Cd substituting for Nb (Cd_Nb) in double perovskite Sr2AlNbO6 (sublattice concentration 1/4) was studied in hybrid DFT (HSE06), where its theoretical widest gap near the Fermi level equals 3.311 eV, its theoretical gap between filled and empty levels equals 0.000 eV, its net spin moment of the cell equals 3 μB and its largest spin moment on one atom equals 0.385 μB.
Within HSE06+D3(BJ), a neutral vacancy on the Al sublattice (V_Al) in orthorhombic GaAlS3 [Cmc21] (30-atom simulation cell) is found to have a theoretical widest gap near the Fermi level of 2.497 eV, a theoretical gap between filled and empty levels of 0.273 eV, a net spin moment of the cell of 3 μB and a largest spin moment on one atom of 0.561 μB.
In experiments on undoped AgAlO2 (3-layer polytype, R-3m), the band gap is 3.2 eV (powder, diffuse reflectance). Co substituting for Al in delafossite AgAlO2 [R-3m] (1 in 16) was studied in hybrid DFT (HSE06), where its theoretical widest gap near the Fermi level equals 2.793 eV and its theoretical gap between filled and empty levels equals 2.793 eV.
Pb substituting for Al (Pb_Al) (site 3 of 5) in rhombohedral Ga2Al5Sb7 [R3m] (Pb doping level: 20%) was studied in hybrid DFT (HSE06) (remark: doubtful: a missing or small moment may come from starting with too little spin, or none), where its theoretical widest gap near the Fermi level equals 0.367 eV, its theoretical gap between filled and empty levels equals 0.000 eV, its net spin moment of the cell equals 0.034 μB and its largest spin moment on one atom equals 0.014 μB.
Within DD-RSH-CAM, In substituting for B (In_B) in cubic CuBC4N4 [P-43m] (sublattice concentration 1/4) is found to have a theoretical widest gap near the Fermi level of 7.074 eV and a theoretical gap between filled and empty levels of 7.074 eV.
Ge substituting for Ni (Ge_Ni) in rhombohedral Ba3NiO4 [R-3c] (sublattice concentration 1/4) was studied in DFT (r2SCAN), where its theoretical widest gap near the Fermi level equals 1.301 eV and its theoretical gap between filled and empty levels equals 1.301 eV.
A neutral P vacancy (next to 2 Al and 2 In) in In3Al2NP4 [Cm] (30-atom cell) was studied in r²SCAN+D3(BJ), where its theoretical widest gap near the Fermi level equals 0.387 eV and its theoretical gap between filled and empty levels equals 0.000 eV.
Al6P2As3Sb [P3m1] was studied in hybrid DFT (HSE06), where its theoretical widest gap near the Fermi level equals 1.137 eV and its theoretical gap between filled and empty levels equals 1.137 eV.
monoclinic ordered MoS0.25SeTe0.75 [Cm] was studied in hybrid DFT (HSE06), where its theoretical widest gap near the Fermi level equals 0.796 eV and its theoretical gap between filled and empty levels equals 0.796 eV.
PtNi3O6 [R3] was studied in r²SCAN+rVV10, where its theoretical widest gap near the Fermi level equals 0.562 eV and its theoretical gap between filled and empty levels equals 0.562 eV.
Within r²SCAN+rVV10, Au substituting for Hg in Ag2HgGeS2Se2 [C2] (1 in 4) is found to have a theoretical widest gap near the Fermi level of 0.204 eV and a theoretical gap between filled and empty levels of 0.000 eV.
monoclinic Rb2ThSnS4 [P2/m] was studied in HISS, where its theoretical widest gap near the Fermi level equals 2.176 eV and its theoretical gap between filled and empty levels equals 2.176 eV.